{"compound": "Al2AsSb", "space_group": "R3m", "system": "-0.5% biaxial strain in the (0001) plane", "method": "HSE06@PBE", "calculated direct gap Eg,dir [eV]": 1.109}
{"compound": "In3GaTe4", "system": "sheet, +4.5% biaxial strain in its plane", "method": "HSE06@PBE", "calculated direct gap Eg,dir [eV]": 1.197}
{"compound": "monoclinic Pb2SSe", "space_group": "P2/m", "system": "biaxially strained by +2% in the (010) plane", "method": "PBEsol", "largest Se–ligand distance in the first coordination shell [Å]": 3.095, "strain component in the direction normal to (010) [%]": -1.470}
{"compound": "tetragonal MnFeCo3Pd3", "space_group": "P4mm", "method": "PET-OMat-S (machine-learned potential)", "C44 [GPa]": 99.16, "ν_VRH": 0.305, "polycrystalline longitudinal sound velocity [km s⁻¹]": 4.849, "isotropic aggregate VS [km s⁻¹]": 2.569, "θD^el [K]": 362.9}
{"compound": "SnSi2C3", "space_group": "P3m1", "method": "revTPSS", "reciprocal of the direction-averaged inverse hole effective mass [m_e]": 0.488}
{"compound": "trigonal Ge2Ga2Te5", "space_group": "P-3m1", "method": "PET-OMAD-S (machine-learned potential)", "remark": "doubtful: it includes the strain energy of another functional's geometry", "enthalpy of formation [eV per atom]": -0.14}
{"compound": "tetragonal TiSiO4", "space_group": "I4_1md", "system": "(100) biaxial strain, ε∥ = +1.5%, ε⊥ = 0", "method": "GLLB-SC", "reciprocal of the direction-averaged inverse hole effective mass [m_e]": 1.794}
{"compound": "orthorhombic BaCaCu2O4", "space_group": "Amm2", "method": "WC", "electronic density of states near the Fermi level (within about 0.2 eV) [states/eV per atom]": 0.183}
{"compound": "tetragonal Pb2BiNbO6", "space_group": "P4/mmm", "system": "keeping the Ba2BiNbO6 lattice", "method": "PBEsol", "electronic density of states near the Fermi level (within about 0.2 eV) [states/eV per atom]": 0.152}
{"compound": "tetragonal Cu2AlN2I", "space_group": "I-4m2", "method": "PBE", "enthalpy of formation [eV per atom]": 0.05}
{"compound": "InAlO3", "space_group": "R3", "method": "PBEsol", "volume [A^3/atom]": 10.9}
{"compound": "B2 HgMn", "expt.": "a = 3.315 Å (CsCl type)", "method": "PBEsol", "a-axis lattice constant [Å]": 3.236, "theoretical density [g/cc]": 12.53, "average nearest-neighbor distance [Å]": 2.802}
{"compound": "hexagonal BiVS4", "space_group": "P-6m2", "method": "LDA", "calculated band gap [eV]": 0.00}
{"compound": "tetragonal Pd3Ag2Cu7", "space_group": "P-4m2", "method": "PET-OMat-S (machine-learned potential)", "volume [A^3/atom]": 13.7}
{"compound": "tetragonal Ba2TiRuO6", "space_group": "P4/mmm", "system": "at 6 GPa", "method": "r²SCAN", "remark": "doubtful", "largest on-site spin moment [Bohr magnetons]": 1.407}
{"compound": "trigonal FeNiO2", "space_group": "P3m1", "system": "biaxially strained by -3.6% in the (0001) plane", "method": "PBE", "remark": "doubtful", "electronic density of states near the Fermi level (within about 0.4 eV) [states/eV per atom]": 1.124, "spin polarization near EF [%]": -39.45, "largest on-site spin moment [Bohr magnetons]": 3.439, "strain energy [meV/atom]": 34.37}
{"compound": "rhombohedral ScBN2", "space_group": "R-3m", "method": "PET-OMat-S (machine-learned potential)", "remark": "without LO-TO splitting", "top zone-centre optical mode [1/cm]": 736}
{"compound": "tetragonal Ga3PAs2", "space_group": "I-4m2", "method": "LAK", "volume [A^3/atom]": 22.9}
{"compound": "orthorhombic HfZrW2Cr2", "space_group": "Imm2", "system": "+1.6% axial strain in the [010] direction", "method": "LAK", "electronic density of states near the Fermi level (within about 0.2 eV) [states/eV per atom]": 0.459}
{"compound": "monoclinic NbMo2CrN4", "space_group": "P2/m", "system": "biaxially strained by +3% in the (100) plane", "method": "LDA", "net spin moment [μ_B/atom]": 0.00}
{"compound": "orthorhombic Pb3ZrTi2O9", "space_group": "Pmm2", "system": "(001) biaxial strain, ε∥ = +2%, ε⊥ = 0", "method": "r²SCAN", "remark": "doubtful", "average electron effective mass [m_e]": 1.30}
{"compound": "orthorhombic FeIrP", "space_group": "Amm2", "system": "biaxially strained by -2% in the (001) plane", "method": "PBE", "net spin moment [μ_B/atom]": 0.68}
{"compound": "tetragonal W4VN5", "space_group": "I4/m", "system": "at 3 GPa", "method": "PBE", "remark": "doubtful", "electronic density of states near the Fermi level (within about 0.2 eV) [states/eV per atom]": 0.525, "largest on-site spin moment [Bohr magnetons]": 1.644}
{"compound": "cubic PbZrO3", "method": "LDA", "calculated direct gap Eg,dir [eV]": 2.366}
{"compound": "tetragonal HfTiO4", "space_group": "P4/nbm", "method": "PBEsol", "remark": "doubtful", "average electron effective mass [m_e]": 3.16}
{"compound": "anti-K2NiF4-type Sr4P2O", "method": "LDA", "reciprocal of the direction-averaged inverse hole effective mass [m_e]": 0.560}
{"compound": "tetragonal SrTiO3", "space_group": "P4mm", "system": "biaxially strained by +1.6% in the (001) plane", "expt.": "unstrained SrTiO3 (perovskite, Pm-3m): smallest direct gap = 3.75 eV (ellipsometry)", "method": "revPBE", "calculated direct gap Eg,dir [eV]": 2.376}
{"compound": "rhombohedral LaAlO3", "space_group": "R-3c", "system": "at 2 GPa", "expt.": "LaAlO3 (pseudo-cubic perovskite, R-3c) at ambient pressure: a = 3.79 Å (single crystal, pseudo-cubic lattice parameter); LaAlO3 (pseudocubic perovskite, R-3c) at ambient pressure: density = 6.51 g/cm³ (single crystal, 298 K)", "method": "r²SCAN", "a-axis lattice constant [Å]": 5.346, "unit cell dimension c [Å]": 13.06, "theoretical density [g/cc]": 6.593, "average nearest-neighbor distance [Å]": 2.020, "avg. NN distance at the Al site (6 neighbors) [Å]": 1.894}
{"compound": "Cu", "space_group": "Fm-3m", "expt.": "volume = 11.79 Å³/atom (293 K, diffraction)", "method": "PBEsol", "volume [A^3/atom]": 11.3}
{"compound": "Sc5Ga2N7", "space_group": "R-3m", "method": "PBE", "average electron effective mass [m_e]": 0.38}
{"compound": "InGa3N4", "space_group": "P3m1", "method": "r²SCAN", "average electron effective mass [m_e]": 0.13}
{"compound": "trigonal Sr2TiMnTe6", "space_group": "P-3m1", "method": "PBEsol", "enthalpy of formation [eV per atom]": -0.78}